DFT results

cubic Ba₂PbPtO₆ (Fm3̄m) | DFT (PBE) | magnetic moment: 0.06 μB per atom
cubic Sb₄Si₃O₁₂ (P4̄3m) | DFT (PBE) | crystallographic density D_x: 2.61 g/cm3 | decomposition energy (negative if stable): 104 meV/atom | cohesive energy (E_coh): 5.15 eV/atom
rhombohedral ZnGeF₆ (R3̄) | hybrid DFT (HSE06) | computed E_gap: 7.22 eV
orthorhombic FeV₂O₄ | PBE+U | magnetic moment: 0.00 μB per atom; vs experiment: FeV2O4 (spinel, Fd-3m): saturation moment per atom 0.279 μB
tetragonal SrPdF₄ (I4/mcm) | hybrid DFT (HSE06) | computed E_gap: 3.61 eV
YScSeS (R3m) | DFT (PBE) | mean atomic volume: 20.9 Å³ per atom
cubic Ta₄Re₃Cu (Im3̄m) | DFT (PBE) | computed E_gap: 0.00 eV
tetragonal K₃BiO₄ (I4̄2m) | DFT (PBE) | computed E_gap: 1.74 eV
trigonal CaFe₂Cl₆ (P3̄1m) | DFT (r2SCAN) | formation energy per atom: -1.63 eV/atom
PNH4 (P41) | r²SCAN+D4 | formation energy per atom: -0.21 eV/atom
rhombohedral Na₄Li (R3̄m) | DFT (r2SCAN) | crystallographic density D_x: 0.96 g/cm3 | cohesive energy (E_coh): 1.15 eV/atom | density of states at the Fermi level: 0.47 per eV per atom
monoclinic AuIrTeBr₂ (C2/m) | r²SCAN+rVV10 | computed E_gap: 1.34 eV
orthorhombic Cs₇Au₅O₂ (Immm) | r²SCAN+rVV10 | modulus of rigidity (G): 9 GPa | tensile modulus: 24 GPa
hexagonal KCuSe (P6₃/mmc) | HSE06 with spin-orbit coupling | offset of the lowest direct bandgap above the fundamental bandgap (HSE06 hybrid functional with spin–orbit interaction): 0.00 eV | HSE06 energy gap without minus with spin-orbit interaction: 0.04 eV
tetragonal VCr₂B₂ (P4₂/mnm) | DFT (r2SCAN) | crystallographic density D_x: 6.45 g/cm3 | decomposition energy (negative if stable): 36 meV/atom | cohesive energy (E_coh): 5.31 eV/atom | density of states at the Fermi level: 0.60 per eV per atom
orthorhombic Mg₁₃Ni₄Sn (Immm) | DFT (r2SCAN) | crystallographic density D_x: 3.24 g/cm3 | cohesive energy (E_coh): 2.53 eV/atom | density of states at the Fermi level: 0.438 per eV per atom
orthorhombic GdBiSe₃ (Pnma) | r²SCAN+rVV10 | maximum local magnetic moment: 7.00 μ_B | net magnetization: 0.00 T | energy gain of the FM state over the most stable alternative spin configuration: -1 meV per magnetic atom
tetragonal CsBr₃ (I4/mcm) | hybrid DFT (HSE06) | computed E_gap: 3.08 eV
tetragonal Na₅EuO₄ (P4̄2m) | the Hubbard-I limit (on PBEsol, with multiplets scaled to measurement) | charge transfer energy Δ_CT from the occupied bands to the 4f shell: 2.8 eV | lanthanide valence in the Hubbard-I approximation: 3
monoclinic Ba₂P₇Te (C2/m) | hybrid DFT (HSE06) | computed E_gap: 1.82 eV
antiperovskite Sc3AlC (Pm-3m) | DFT (PBE) | modulus of rigidity (G): 83 GPa | tensile modulus: 196 GPa
cubic Ba₂AgIO₆ (Fm3̄m) | hybrid DFT (HSE06) | computed E_gap: 1.60 eV
K3Fe2Cl9 (C2) | r²SCAN+U+rVV10 | crystallographic density D_x: 2.64 g/cm3
tetragonal NaSr₄As₂Te (I4/mcm) | DFT (PBE) | crystallographic density D_x: 4.03 g/cm3 | cohesive energy (E_coh): 3.03 eV/atom | density of states at the Fermi level: 0.11 per eV per atom
YbTaO4 (C2/c) | DFT (PBE) | mean atomic volume: 12.3 Å³ per atom; vs experiment: volume 11.89 Å³/atom (diffraction)
orthorhombic KY₂CuSe₄ (Cmcm) | DFT (r2SCAN) | crystallographic density D_x: 4.83 g/cm3 | decomposition energy (negative if stable): -14 meV/atom | cohesive energy (E_coh): 4.65 eV/atom
tetragonal Rb₂NaVO₄ (P4̄2₁m) | hybrid DFT (HSE06) | computed E_gap: 5.27 eV
tetragonal CsClO₄ (I4₁/amd) | DFT (r2SCAN) | crystallographic density D_x: 3.46 g/cm3 | decomposition energy (negative if stable): 18 meV/atom | cohesive energy (E_coh): 2.97 eV/atom; vs experiment: CsClO4 (orthorhombic, Pnma): density 3.327 g/cm³ (277 K)
FeBPO4(OH)2 (P3221) | r²SCAN+U | crystallographic density D_x: 3.11 g/cm3 | decomposition energy (negative if stable): -5 meV/atom
NaBaI3 (Cmcm) | DFT (r2SCAN) | magnetic moment: 0.00 μB per atom
α-LuAlB₄ | DFT (r2SCAN) | mean atomic volume: 9.8 Å³ per atom; vs experiment: volume 9.80 Å³/atom (diffraction)
hexagonal CsK₂Cd₃As₃ (P6₃/mcm) | r²SCAN+rVV10 | mean atomic volume: 31.1 Å³ per atom